First-principles data

PBEsol predicts that Ag1 Hg1 Li1 Se4 Si1 (I-4, No. 82) (remark: without LO-TO splitting) has a highest zone-center phonon of 416 cm⁻¹.
r2SCAN-L predicts that CdRuNiPb (F-43m) has a volume of 17 Å³ per atom.
LDA gives W2RuN (P-6m2) a volume of 12 Å³ per atom.
PBEsol predicts that Ba1 Mg1 Pd2 (R-3m, No. 166) (remark: without LO-TO splitting) has a highest zone-center phonon of 284 cm⁻¹.
AM05 predicts that δ-Al$_3$Ni$_2$ (under +1.5% shear between [0001] and [11-20]) has a density of states within about 0.2 eV of the Fermi level of 0.265 states/eV per atom.
PBEsol predicts that Al1 Cl6 In2 Rb1 (R3, No. 146) has an elastic constant C44 of 6.33 GPa.
r2SCAN predicts that C1 Hf1 N1 Ti3 (Amm2, No. 38) has a formation energy of -1.1 eV per atom.
In the lab, Ca1 Sn1 Zn1 (P63mc) shows a volume of 23.86 Å³/atom (diffraction). PET-MAD-S 1.6 (machine-learned potential) predicts that Ca1 Sn1 Zn1 (F-43m, No. 216) has a volume of 25 Å³ per atom.
PBEsol predicts that Ag1 Se2 Y1 (P-42$_1$m, No. 113) (remark: doubtful) has a mean electronic relative permittivity of 9.606, a mean lattice thermal conductivity at 300 K of 1.766 W/(m K), a lattice thermal conductivity across the c axis at 300 K of 1.826 W/(m K), a lattice thermal conductivity along the c axis at 300 K of 1.647 W/(m K), a mean lattice thermal conductivity at 300 K with a single isotope of each element of 1.775 W/(m K) and a long-wavelength refractive index (mean over directions) of 3.099.
HSE12 predicts that RhPt (P4/nmm) has a density of states within about 0.2 eV of the Fermi level of 0.829 states/eV per atom and a mean Fermi velocity of 5.698 10⁵ m/s.
GW (G₀W₀@HSE06) gives B2 Ge1 Mg1 N4 (I-42m, No. 121) (+2.4% [100] uniaxial strain, lateral dimensions fixed) a calculated band gap of 4.8 eV.
LDA gives CaAgSiGe2 (I4mm) (remark: doubtful: it includes the strain energy of another functional's geometry) a formation energy of -0.3 eV per atom.
EAM (force field) predicts that Cu4 Mg1 Pt1 (F-43m, No. 216) has a bulk modulus of 119 GPa.
r2SCAN gives In5As3SO2 (Pmm2) (-1.6% uniaxial strain along [100]) a calculated band gap of 0.0 eV.
PET-MAD-S 1.6 (machine-learned potential) gives Al3 As4 B2 Sb1 (R3m, No. 160) a shear modulus (Hill average) of 46.15 GPa, a Young's modulus (Hill average) of 115.7 GPa, an elastic constant C11 of 131.3 GPa, an elastic constant C12 of 39.63 GPa, an elastic constant C13 of 45.05 GPa and an elastic constant C33 of 191.8 GPa.
HSE06 gives La2AuCu (Pm) a volume of 27 Å³ per atom.
HSE06 gives hcp Au (P6$_3$/mmc, No. 194) (uniaxial strain ε = -0.5% along [11-20]) (remark: doubtful: the k-mesh, or the interpolation on it, may be too coarse) a lowest optical phonon at the zone centre (negative if imaginary) of 46.01 cm⁻¹.
optB88-vdW gives Pd1 Pt2 (Fmmm, No. 69) a volume of 16 Å³ per atom.
HSE06 gives BaSrLa2Au4Sn4 (C2/m) a volume of 28 Å³ per atom.
GW (G₀W₀@HSE06) predicts that YAgOSe (R-3m) has a calculated band gap of 1.9 eV.
r2SCAN predicts that AlB3N3As (R3m) has a formation energy of -0.5 eV per atom.
optB86b-vdW gives In1 Sc1 (P4/mmm, No. 123) a calculated band gap of 0.0 eV.
PBEsol+DMFT gives As1 Mn1 S4 (C2/m, No. 12) a largest lasting moment of a d shell in the paramagnet of 2.419 μB and a largest instantaneous moment of a d shell of 2.812 μB.
PBEsol predicts that TiNbNi2Zn2 (P-3m1) (+2% uniaxial strain along [1-100], other dimensions held) has a lowest optical phonon at the zone centre (negative if imaginary) of 103.7 cm⁻¹.
HSE06 predicts that NbVN2 (Pmc21) has a calculated band gap of 0.0 eV.
LDA predicts that Au1 Li1 S1 (Cmcm, No. 63) has a calculated band gap of 1.2 eV.
mBJ gives GaAl4As5 (I-4m2) a hole mass (harmonic mean over directions) of 0.287 m_e.
PET-OMat-S (machine-learned potential) gives Ta3 V2 (I4/mmm, No. 139) a bulk modulus of 174 GPa.
PET-OMat-S (machine-learned potential) gives Al4PAs3 (Amm2) a bulk modulus of 71 GPa.
PBEsol predicts that Ta2PtAl3 (R-3m) has a formation energy of -0.6 eV per atom.
PBEsol gives Au4 Hf1 Mg1 Zn2 (P4/mmm, No. 123) a lowest optical phonon at the zone centre (negative if imaginary) of 28.53 cm⁻¹.
vdW-DF3-opt1 gives Ca1 Cd1 O2 (P4/mmm, No. 123) a volume of 13 Å³ per atom.